Calculated properties

α-Ga by GGA-PBE => atomic volume 21 Å³/atom [experiment: volume = 19.59 Å³/atom (diffraction)]
CuSn3O4 in P4/mmm by GGA-PBE => atomic volume 17 Å³/atom
AlGa$_{2}$In$_{2}$N$_{5}$ in I$\bar{4}$m2, tetragonal by GGA-PBEsol => atomic volume 13 Å³/atom
Al$_{5}$Cu in P$\bar{3}$m1, trigonal by optB86b-vdW => atomic volume 16 Å³/atom
AgORb in I4/mmm, tetragonal by r²SCAN => atomic volume 24 Å³/atom [experiment: volume = 23.74 Å³/atom (diffraction)]
Al$_{2}$Mn$_{6}$Pt in P$\bar{6}$2m, hexagonal, P = 5 GPa by PET-OMat-S (machine-learned potential) => atomic volume 12 Å³/atom
Cl$_{8}$Li$_{6}$Mg in Fm$\bar{3}$m, cubic by PET-OMAD-S (machine-learned potential) => atomic volume 18 Å³/atom
AlNi$_{2}$SbTi$_{2}$ in R3m, rhombohedral by GGA-PBEsol => atomic volume 16 Å³/atom
HfN$_{6}$Zr$_{5}$ in P$\bar{6}$m2, hexagonal by PET-OMat-S (machine-learned potential) => atomic volume 12 Å³/atom
AlGa$_{2}$InSb$_{4}$ in Pmm2, orthorhombic, P = 6 GPa by r²SCAN => atomic volume 28 Å³/atom
Al$_{2}$LaLuO$_{6}$ in I$\bar{4}$2m, tetragonal, (001) in-plane biaxial strain of +2% by GGA-PBEsol => atomic volume 11 Å³/atom
Pb2ScSbO6 in Amm2 by r²SCAN => atomic volume 14 Å³/atom
MoSeTe in P$\bar{3}$m1, trigonal, (0001) in-plane biaxial strain of +2.4% by rev-vdW-DF2 => atomic volume 24 Å³/atom
RuSiZr in P$\bar{6}$2m, hexagonal, (0001) in-plane biaxial strain of -1% by GGA-PBE => atomic volume 16 Å³/atom [experiment: unstrained RuSiZr (P-62m): volume = 15.78 Å³/atom (diffraction)]
Zn2SnGeO6 in R3, -1.5% biaxial strain in the (10-10) plane by GGA-PBE => atomic volume 11 Å³/atom
Ge$_{3}$NiRu$_{5}$Si$_{3}$ in Imm2, orthorhombic by r²SCAN => atomic volume 13 Å³/atom
Al$_{3}$Au in Pm$\bar{3}$m, cubic by PET-OMat-S (machine-learned potential) => atomic volume 16 Å³/atom
AlO$_{3}$V in R32, rhombohedral by MACE-MPA-0 (machine-learned potential) => atomic volume 10 Å³/atom
In4Se3S in P3m1 by PBE+D3(BJ) => atomic volume 29 Å³/atom
Mo3ReS4Se4 in P3m1, at 4 GPa by PBE+D3(BJ) => atomic volume 17 Å³/atom
PbWSe4 in P2/m by rev-vdW-DF2 => atomic volume 25 Å³/atom
BaCa2PAs in P4mm by GGA-PBEsol => atomic volume 35 Å³/atom
m-O$_{2}$Zr, under uniaxial strain of +2.4% in the [100] direction by SevenNet-l3i5 (machine-learned potential) => atomic volume 12 Å³/atom [experiment: unstrained O2Zr (P21/c): volume = 11.73 Å³/atom (298 K, diffraction)]
OZn in R$\bar{3}$m, rhombohedral by r2SCAN+D3(BJ) => atomic volume 10 Å³/atom [experiment: OZn (P63mc): volume = 11.90 Å³/atom (298 K, diffraction)]